Simulation summary

Ba2LuO6P (#225) by HSE06 (remark: doubtful: it includes the strain energy of another functional's geometry) -> ΔEf -2.84 eV/atom
NNd3Pb (#221) by PBEsol -> a-axis lattice constant 4.897 Å, ρ_calc 9.245 g/cm³, mean distance to the closest neighbouring atom 2.651 Å; vs lab value: a = 5.067 Å (cubic antiperovskite)
potassium fluoroselenite (#11) by PBEsol -> lowest optical-branch frequency at the BZ center (negative for an imaginary mode) 45.79 cm^-1
FeMgPt2 (#123) by PBEsol -> volume 14.4 Å³ per atom
HfPd2Zr3 (#99), at 2 GPa by SevenNet-0 (machine-learned potential) -> lowest optical-branch frequency at the BZ center (negative for an imaginary mode) 51.25 cm^-1
O4S3Sc4 (#38) by RS-DDH -> theoretical band gap 2.60 eV
AuSr2Zn (#160) by HSEsol -> volume 34.3 Å³ per atom
CaCu2Mg2 (#139) by r²SCAN -> lowest optical-branch frequency at the BZ center (negative for an imaginary mode) 115.8 cm^-1
NbO5V (#129) by r²SCAN+D3(BJ) -> volume 13.3 Å³ per atom
CsP2RbSr2 (#99), on the lattice of CsRbSr2As2 by LC-ωPBE -> theoretical direct gap Eg,dir 6.338 eV
PbSe3TeZn3 (#25) by HSE06 -> ρ_calc 5.643 g/cm³, mean distance to the closest neighbouring atom 2.578 Å, a-axis lattice constant 4.233 Å, lattice constant b 4.240 Å, c 12.59 Å, ⟨d⟩ from the Pb site to its 4 NNs 2.941 Å
Au2CaMg (#123), +3.6% shear strain between [100] and [001] by HSE06 -> theoretical band gap 0.00 eV
AgAsLu2Se2 (#119) by r²SCAN+SOC -> ΔEf -1.18 eV/atom
Cu2ZnSnS2TeSe (Cm) by MACE-MPA-0 (machine-learned potential) -> polycrystalline shear modulus in the Voigt-Reuss-Hill approximation 19.42 GPa, modulus of elasticity (Hill average) 52.01 GPa, maximum phonon frequency at Γ (simulation cell) 279.9 cm^-1, energy relative to the composition-weighted average of Cu2ZnSnS2Se2 and Cu2ZnSnS2Te2 in their Fmm2 forms 4.605 meV/atom, Poisson's ratio (Hill) 0.339, polycrystalline P-wave velocity 3.928 km/s
Ba3Se4Sr3Te2 (#5) by PBEsol (remark: without LO-TO splitting) -> highest-frequency Γ mode without LO–TO splitting 145 cm^-1
Ga2S2Te2Zn (#5) by r²SCAN+D3(BJ)-ATM (remark: doubtful) -> reciprocal of the direction-averaged inverse hole effective mass 0.290 m₀
silicon disulfide (#154) by HSE06 -> theoretical direct gap Eg,dir 3.709 eV
LiGaS2 (I-42d) by PBEsol -> volume 19.7 Å³ per atom; vs lab value: LiGaS2 (Pna21): volume 19.90 Å³/atom (diffraction)
MgC2 (P42/mnm), +0.8% biaxial strain in the (110) plane by HSE06 -> theoretical band gap 3.84 eV
MnCoNi10 (C2/m) by r²SCAN -> volume 10.8 Å³ per atom
NZr2 (#141) by HSE06 -> electronic density of states near the Fermi level (within about 0.2 eV) 0.316 states/eV per atom
YRh4CuGa2 (P4/mmm) by HSE06 -> electronic density of states near the Fermi level (within about 0.2 eV) 0.301 states/eV per atom
AuP3Si2 (#44) by vdW-DF-cx -> volume 19.5 Å³ per atom
Mg4Au3Ga (P4/mmm) by rev-vdW-DF2 -> electronic density of states near the Fermi level (within about 0.2 eV) 0.283 states/eV per atom
CuKS (#187) by r²SCAN (remark: doubtful) -> reciprocal of the direction-averaged inverse hole effective mass 0.437 m₀
KRhS2 (P-3m1) by r²SCAN+D3(BJ)-ATM -> reciprocal of the direction-averaged inverse hole effective mass 1.321 m₀
Sr2N2Cl (C2/c), on the lattice of Ba2N2Cl by HISS (remark: doubtful: a missing or small moment may come from starting with too little spin, or none) -> theoretical band gap 0.00 eV
Ga2NP (#31) by PBEsol -> ΔEf -0.28 eV/atom
HfO3Sn (#160), -3% biaxial strain in the (0001) plane by PBEsol -> strain energy Es 23.96 meV/atom, mean in-plane normal stress in the tension-positive convention -9.033 GPa
SnTa2S4Se2 (C2/m) by LDA -> theoretical band gap 0.00 eV
Al2FeIr2PdTi2 (#115), -2% biaxial strain in the (001) plane by MN15-L -> net magnetization 0.14 μB/atom
Ge2TiV2W (#99) by PET-MAD-S 1.6 (machine-learned potential) -> lowest optical-branch frequency at the BZ center (negative for an imaginary mode) 99.33 cm^-1